When Ba4Zr3HfO12 (P4/mmm) is calculated with DFT-r2SCAN, the cell volume per atom is 14.8 Å3/atom.
In the lab, unstrained NaNbO3 (R-3) shows a volume of 12.83 Å³/atom (diffraction). We ran DFT-PBE on ilmenite-type NaNbO$_3$ (+1% uniaxial strain along [11-20]) and found that its cell volume per atom is 13.3 Å3/atom.
We ran HSE06@PBE on Ca1 Cl4 Sn1 (P4/nmm) (at 1 GPa) and found that its calculated E$_g$ (direct) is 4.188 eV.
We ran DFT-PBEsol on defect chalcopyrite HgAl$_2$Se$_4$ (I$\bar{4}$) (-3% biaxial strain in the (110) plane) and found that its energy relative to the unstrained structure is 11.06 meV atom⁻¹ and its average of the two in-plane principal stresses (tension taken as positive) is -2.343 GPa.
When ordered Ba$_{0.5}$Sr$_{0.5}$HfO$_3$ (P4/mmm) is calculated with DFT-PBE, the cell volume per atom is 14.5 Å3/atom.
We ran PET-OMat-S (machine-learned potential) on Fe3 Ge8 Mn1 (C222) (-1% uniaxial strain along [010]) and found that its cell volume per atom is 14.5 Å3/atom.
When Cd1 F1 H3 Mg1 (Amm2) is calculated with DFT-PBEsol, the cell volume per atom is 11.4 Å3/atom.
We ran rSCAN on Ag and found that its mean carrier speed at the Fermi energy is 14.65 10⁵ m/s.